crystal	symmetry	case	theory	remark	result	experiment
monoclinic HfO2(010) between TiN(001) electrodes with 7.5 more O per nm²	-	added Al atom (bonded to 1 O at 1.85 Å and 5 N at 1.95 to 2.28 Å; in the electrode's outer plane) at Al on N's site (in the electrode's outer plane) in a stack	r2SCAN	one small model of the interface; includes a wider rearrangement of the stack; atoms move off their sites	ground-state QTAIM charge of Al 2.54 e	-
gaseous B(PH3)	-	name: (phosphine)boron	binary-encounter-Bethe (BEB) theory on Hartree-Fock orbitals with an ωB97M-V threshold	not checked against measurements; a ground state's spin is unsure	Maxwellian-averaged ionization rate coefficient at an electron temperature of 2 eV 9.3e-16 m³/s; Maxwellian-averaged ionization rate coefficient at an electron temperature of 3 eV 4.5e-15 m³/s; Maxwellian-averaged ionization rate coefficient at an electron temperature of 5 eV 1.9e-14 m³/s; Maxwellian-averaged ionization rate coefficient at an electron temperature of 10 eV 7.1e-14 m³/s	-
single C-for-Al substitution in the surface plane of CoAl(110) with mixed Al/Co termination	-	C displaced from the lattice site after relaxation	rev-vdW-DF2	this method missed its lab check on pure metals; a host atom moved far off its site	reaction energy for C substitution on the Al site, consuming CH$_{4}$(g) and producing 2 H$_{2}$(g) and Al(s) 3.88 eV; seg. energy (ref. like site at depth 4.1 Å, negative favors this site) -0.94 eV	-
freestanding rutile-type TiO$_{2}$ (P42/mnm) nanosheet with (100) faces and a thickness of 6 cation layers	-	3 adsorbed HF per face in a 2×2 cell (54 Å²)	r2SCAN+rVV10	not checked against measurements	E$_{surf}$ (mean of both faces, relative to the crystal and free HF at 0 K) -0.19 J m-2; total-energy change on adsorption per HF added to the pristine slab (negative if stabilizing) -1.526 eV	-
Mn substituting for Ni at the (110) twin boundary in MnP-type NiSi	-	1.47 solute atoms per nm²	LDA + Landauer transport	the same calculation in r2SCAN missed its lab check on pure metals' clean boundaries; the functionals differ widely on the added resistance; what a magnetic solute adds depends strongly on the functional; the functionals differ on the solute's moment; may not be converged; its magnetic state is unsure	solute contribution to the specific grain boundary resistance 0.37 fΩ m²; specific resistance (resistance × area) 1.51 fΩ m²; electron reflection coefficient R (mean) 48.4 %; conductance per area from the Landauer formula 0.3198 ×10¹⁵ S/m²	-
gallium(III) phosphide	-	point defect H$_{i}$	HSE06	-	(1+/1−) thermodynamic transition level above the valence band edge 1.29 eV; (1+/1−) thermodynamic transition level below the conduction band edge 0.97 eV	-
hydroxylated monoclinic HfO2(-111), with 2.3 terminal OH and 2.3 bridging OH per nm²	-	surface O atom (bonded to H and Hf, and to Al of the adsorbate; 0.1 Å above the adsorbate-free surface's top heavy atom) beside intact adsorbed AlCl3, coverage 0.76 per nm²	r2SCAN ΔSCF on r2SCAN+rVV10 geometries	its lab check passed, but had no case like this	binding energy E$_{b}$ of the oxygen 1s level with respect to the vacuum level of the surface without adsorbates (calibrated to one measured line) 537.25 eV; O 1s CLS relative to the substrate component 2.05 eV; initial-state O 1s chemical shift referenced to the substrate signal 0.68 eV; final-state contribution to the O 1s core-level shift relative to the substrate peak 1.37 eV	-
pristine Ru(0001)	-	reaction Ru(dmbd)(CO)3 → Ru(dmbd)(CO)2* + CO* (Ru(dmbd)(CO)3 = tricarbonyl(2,3-dimethylbutadiene)ruthenium) at a full inhibitor layer of butylphosphonic acid (bound by BuPO3H2 → PC4H10O3* + ½ H2; 5.7 per nm²), 1.57 nm² surface unit cell, gas-phase pressure of 10 Pa	transition-state theory on rev-vdW-DF2//r2SCAN+rVV10	not checked against measurements; a surface atom is drawn up, over an unknown barrier; from a constrained structure, not a true saddle; includes a rearrangement of the surface; other bonds change too; the reference layer relaxed to a lower form; the top may be a constrained point on the way into the layer; with estimated vibrations	activation energy for reaction out of the adsorbed state from the Arrhenius equation at 250 °C 5.99 eV; log10 k$_{fwd}$ (k$_{fwd}$ in s⁻¹, adsorbed reactant) at 250 °C -45.9; log10 of the reaction probability per surface collision at 250 °C -60.2	-
4H-SiC	P63mc	Cd on Si's site, on the hexagonal site of Si, net spin 2 μB at charge 0 and 1 μB at charge -1	DD-r2SCAN	-	configuration-coordinate difference ΔQ between the q = 0 and q = -1 equilibrium geometries 0.88 amu^½ Å; maximum atomic displacement between charge states 0 and -1 0.05 angstrom	-
adsorbed molybdenum cluster of 4 atoms on graphene	-	lowest in energy among the flat-lying isomers	r2SCAN+rVV10	-	minimum intra-cluster Mo-Mo bond length 2.23 angstrom; minimum distance to surface C atoms 2.29 angstrom; q$_{B}$(cluster) 1.30 e; net spin magnetisation of the cluster by Hirshfeld partitioning 1.0 Bohr magnetons; E$_{adh}$ (vs. isolated cluster at its as-adsorbed geometry, positive if bound) 1.91 eV	-
Pd$_{2}$In$_{3}$	P$\bar{3}$m1, #164	-	PBEsol	-	unit-cell edge length a 4.5353 angstrom; unit-cell parameter c 5.5045 angstrom	a = 4.537, c = 5.508 Å
gas-phase reaction BEtCl2 → BHCl2 + C2H4	-	-	r2SCAN-D4//PBE0-D3(BJ)	the same calculation in ωB97M-V missed its lab check	enthalpy of activation at 298 K (one step) 178.0 kJ/mol	-